Calculated properties

When BAs in Fmm2 is calculated with r2SCAN+rVV10, the volume per atom is 19.0 A^3/atom. As measured, BAs (F-43m) has a volume of 13.63 Å³/atom (diffraction).